Calculated properties

CaBr2 (R-3m), lattice parameters set to SrBr2 values by r²SCAN0 => theoretical smallest direct gap 6.281 eV
NiCl2 (P2_1/c) by DFT-r2SCAN => theoretical smallest direct gap 0.567 eV; vs lab value: NiCl2 (R-3m): band gap = 4.7 eV (single crystal, 100 K, photoconductivity)
Ga2AlP3 (C222) by M11 => theoretical smallest direct gap 6.212 eV
GaAl5P5As (P3m1), (0001) in-plane biaxial strain of -3.6%, no out-of-plane cell relaxation by DFT-r2SCAN => theoretical smallest direct gap 2.398 eV
In2Ti2O7 (C2/m), (001) in-plane biaxial strain of +2%, no out-of-plane cell relaxation by DFT-HSE06 => theoretical smallest direct gap 4.569 eV, mean in-plane stress, positive in tension 6.385 GPa
TiSn2SSe5 (P3m1), lattice parameters set to HfSn2SSe5 values by evGW0@r²SCAN => theoretical smallest direct gap 1.612 eV
GaScN2 (P-3m1) by r²SCANh => theoretical smallest direct gap 3.052 eV
ScPb2NbO6 (Amm2) by DFT-HSE06 => theoretical smallest direct gap 3.854 eV; vs lab value: ScPb2NbO6 (alloy, Pm-3m): band gap = 3.2 eV (optical absorption edge)
MgCdS2 (P3m1), lattice parameters set to MgZnS2 values by DFT-HSE06 => theoretical smallest direct gap 3.412 eV, hole mass (harmonic mean over directions) 0.573 m_e
chalcopyrite MgGeAs2 by DD-PBE0 => theoretical smallest direct gap 1.179 eV
SbAs3Te6 (P2_1/m) by DFT-HSE06 => theoretical smallest direct gap 0.837 eV
TiSnPtS6 (P-31c), on the lattice of HfSnPtS6 by sX-LDA => theoretical smallest direct gap 1.431 eV
Te2Se (P63mc), -1.5% uniaxial strain along [0001] by HSE06+D3 => theoretical smallest direct gap 0.888 eV, hole mass (harmonic mean over directions) 0.275 m_e, energy relative to the unstrained cell 0.487 meV/atom, uniaxial stress, positive in tension -0.306 GPa
CO2-III (Cmce), under 4 GPa pressure by PBEsol+D3(BJ) => theoretical smallest direct gap 7.468 eV
C38H22 (P2_1/c), under 2 GPa pressure by GW (G₀W₀@PBEsol) => theoretical smallest direct gap 2.516 eV
AuCuBi2O2S2 (P-4m2) by evGW0@r²SCAN => theoretical smallest direct gap 1.181 eV, median energy of the optical transitions 4.708 eV
C5H4N2O3S2 (P-1) by HSE06+D3(BJ) => theoretical smallest direct gap 3.308 eV
Mg2ZnHgSSe3 (Pm) by GLLB-SC => theoretical smallest direct gap 1.851 eV
AsSe (P2_1/c), under 2 GPa pressure by r²SCAN+rVV10 => theoretical smallest direct gap 1.378 eV
Ruddlesden–Popper Ba3Hf2S7 (I4/mmm) by rSCAN => theoretical smallest direct gap 1.150 eV
Sr10N4SeS3 (P1), -3% biaxial strain in the (010) plane, other dimensions held by r²SCAN+D3(BJ) => theoretical smallest direct gap 1.315 eV
C4H4N8 (P2_1/c) by HISS => theoretical smallest direct gap 3.944 eV
C3Cl3N3 (C2/c), at 2 GPa by rMS-RPBEl => theoretical smallest direct gap 4.161 eV
HgZn3STe3 (R3m), (0001) in-plane biaxial strain of -0.75% by DFT-HSE06 => theoretical smallest direct gap 0.510 eV